Q: What does r2SCAN meta-GGA give for rhombohedral Sr2PtGeO6 (R-3)?
A: The volume is 11.8 Å³/atom.

Q: What does r2SCAN meta-GGA give for monoclinic Cs3Ti8O16 (Cm)?
A: The volume is 16.3 Å³/atom.

Task: estimate the r2SCAN meta-GGA result for triclinic BAs3N (P1).
Answer: volume 22.5 Å³/atom

Experimentally, Li3N (P6/mmm) has a volume of 11.36 Å³/atom (diffraction).
Q: What does HSE06 hybrid DFT give for cubic Li3N (Pm-3n)?
A: The volume is 7.8 Å³/atom.

Task: estimate the r2SCAN+rVV10 result for hexagonal TaNF2 (P-6m2).
Answer: volume 17.0 Å³/atom

Q: What does r2SCAN meta-GGA give for Li4MoFe8 (I4/m)?
A: The volume is 13.3 Å³/atom.

Task: estimate the r2SCAN meta-GGA result for tetragonal Mn5RhIr4Pd (I4mm).
Answer: volume 13.7 Å³/atom

Q: What does r2SCAN meta-GGA give for WIr4Pb (I4/mmm)?
A: The volume is 17.9 Å³/atom.

Q: What does r2SCAN meta-GGA give for HfTaB4 (R-3m)?
A: The volume is 9.8 Å³/atom.

Task: estimate the r2SCAN meta-GGA result for monoclinic Nd5CSe4 (C2/m).
Answer: volume 25.3 Å³/atom

Q: What does r2SCAN+U give for monoclinic CoMn2AuO6 (C2/m)?
A: The volume is 12.7 Å³/atom.

Q: What does r2SCAN+rVV10 give for triclinic KHC2O (P1)?
A: The volume is 12.2 Å³/atom.

Task: estimate the r2SCAN meta-GGA result for tetragonal TaNiPt (I4mm).
Answer: volume 14.6 Å³/atom

Task: estimate the r2SCAN meta-GGA result for orthorhombic LuAlO3 (Pnma).
Answer: volume 9.9 Å³/atom

Q: What does r2SCAN+rVV10 give for Na4P2Se6 (P1)?
A: The volume is 25.4 Å³/atom.

Task: estimate the r2SCAN meta-GGA result for tetragonal Pd7BiAs2 (I4/mmm).
Answer: volume 17.0 Å³/atom

Q: What does r2SCAN meta-GGA give for orthorhombic Ni12Zn9Sn2Ge (Pmmm)?
A: The volume is 12.2 Å³/atom.

Q: What does r2SCAN+rVV10 give for tetragonal Rb3Mg2Cl7 (I4/mmm)?
A: The volume is 26.6 Å³/atom.

Q: What does r2SCAN meta-GGA give for Cu3Pa7O19 (P63/m)?
A: The volume is 15.1 Å³/atom.

Task: estimate the HSEsol result for triclinic Cu11MgHg6Sn5BTe24 (P1).
Answer: volume 28.9 Å³/atom

Task: estimate the r2SCAN meta-GGA result for orthorhombic AgSO4 (Pnma).
Answer: volume 13.5 Å³/atom

Q: What does r2SCAN+D4 give for Cu2AuTe3 (Cmcm)?
A: The volume is 24.8 Å³/atom.

Q: What does r2SCAN+rVV10 give for hexagonal Na2Si4O9 (P63/m)?
A: The volume is 11.1 Å³/atom.

Task: estimate the r2SCAN+rVV10 result for tetragonal KTh2ONF4 (I-4m2).
Answer: volume 15.9 Å³/atom